First-principles data

formula, space group, case, functional, remark, result, lab value
AgC2Sb, "P-1, #2", -, r2SCAN+rVV10, -, volume 17.0 Å³ per atom, -
AuGeSb, P213, -, r2SCAN+D4, -, magnetic moment 0.00 μB per atom, -
YSc4N5, "P-1, #2", -, DFT-r2SCAN, -, formation energy -2.09 eV per atom, -
GeB2Se5, "P42/mcm, #132", -, r2SCAN+rVV10, -, volume 24.3 Å³ per atom, -
Mn4Ni3Cu8Au, "P4/mmm, #123", -, DFT-r2SCAN, -, volume 12.3 Å³ per atom, -
Mo2C, "I41/amd, #141", -, DFT-r2SCAN, -, formation energy -0.06 eV per atom, "Mo2C (phase not stated): formation enthalpy = -11 kcal/mol (298 K, combustion calorimetry)"
LiV2O3, "C2/m, #12", -, r2SCAN+U, -, magnetic moment 0.00 μB per atom, -
Cr2MnAs2, "C2/m, #12", -, r2SCAN+rVV10, -, magnetic moment 0.00 μB per atom, -
BeInAl2SiN5, "Cc, #9", (112)-oriented surface, DFT-r2SCAN, -, surface energy 2.10 J/m², -
SrRu3O9, "P-3m1, #164", -, DFT-r2SCAN, -, formation energy -1.36 eV per atom, -
MnPdTeO6, P312, -, r2SCAN+U, -, largest atomic moment 2.63 μB; magnetisation 0.00 T; lead of parallel spins over the best other order -17 meV per magnetic atom, -
GeSb2Se6, "P1, #1", -, r2SCAN+rVV10, -, volume 27.2 Å³ per atom, -
C3H, "R-3m, #166", -, the RPA on formation and cohesion (on r2SCAN's orbitals), -, formation energy by the RPA -0.07 eV per atom; cohesive energy by the RPA 5.97 eV per atom, -
LiBe3O(BO3)(CO3), P1, -, DFT-r2SCAN, -, formation energy -2.42 eV per atom, -
Ca2NiMoO6, "P-1, #2", -, r2SCAN+U, -, calculated least direct gap 2.42 eV, -
naphthalene (C10H8), -, -, DFT-HSE06, -, calculated band gap 3.83 eV, band gap = 5.0 eV (lower end of the quoted range of measured gaps)
ZrVP, "P-62m, #189", -, DFT-r2SCAN, -, largest atomic moment 1.29 μB; magnetisation 0.34 T; size of the spin polarisation at Fermi level 31 %; lead of parallel spins over the best other order 44 meV per magnetic atom, -
GaGe2As, "Pmn21, #31", -, DFT-HSE06, -, calculated least direct gap 0.96 eV, -
L21 ScNi2Sn, -, -, DFT-r2SCAN, -, density 7.77 g/cm³; energy above competing phases 2 meV/atom; states at Fermi level 0.57 per eV per atom, -
CaTi(BO3)2, "R-3, #148", -, DFT-r2SCAN, -, formation energy -3.04 eV per atom, -
ScMgPS, "Pnma, #62", -, DFT-HSE06, -, calculated band gap 1.05 eV, -
Na2Hg2O2(O2), "P-1, #2", -, GW (G0W0@r2SCAN), -, calculated band gap 1.88 eV, -
CsBaSi2NH6F22, "P1, #1", -, DFT-r2SCAN, -, volume 13.8 Å³ per atom, -
Hg3As4O12I2, P-1, -, r2SCAN+rVV10, -, bulk modulus 43 GPa, -
Ir2FeGa, Fm-3m, -, DFT-r2SCAN, -, largest atomic moment 3.40 μB; magnetisation 0.97 T; size of the spin polarisation at Fermi level 69 %; lead of parallel spins over the best other order 96 meV per magnetic atom, -
TaFeSi, "Pnma, #62", -, r2SCAN with spin-orbit coupling in second variation, -, orbital moment of the most magnetic atom in r2SCAN 0.116 μB, -
Ta2O5, "I41/amd, #141", -, DFT-r2SCAN, -, volume 13.8 Å³ per atom, Ta2O5 (Pmmm): volume = 12.73 Å³/atom (diffraction)
Ca3N2, R32, -, DFT-r2SCAN, without LO-TO splitting, highest zone-center phonon 393 cm⁻¹, -
orthorhombic BiVO4, -, -, DFT-HSE06, -, calculated least direct gap 3.73 eV, -
NiMo6S8, "P-1, #2", "double counting: fixed, bands: pbesol, kelvin: 600", PBEsol+DMFT at 600 K with a fixed double counting, -, "magnetic ions' share of the states at the poorer edge of the gap by DMFT, taken as 0 if there is no gap or a wide band sets it 0.00 %", -
Fe2SiO4, "I-42d, #122", -, DFT-r2SCAN, -, lead of the best altermagnetic order over the best other -3.4 meV per magnetic atom, -
K5SiP3, P21/c, -, "HSE06, on LAK's cells", -, HSE06 gap's slope with the logarithm of the volume -4.95 eV; HSE06 gap's slope with pressure 223.4 meV per GPa, -